Calculated properties

formula  symmetry  method  remark  calculated energy band gap [eV]  measured
Sr3In2As4  C2/m  DFT-PBEsol  doubtful: the gap is so narrow that the bands may be crossed or inverted  0.09  -
NiAs-type MgTe  P63/mmc  OFR2  -  1.11  MgTe (F-43m): band gap 3.6 eV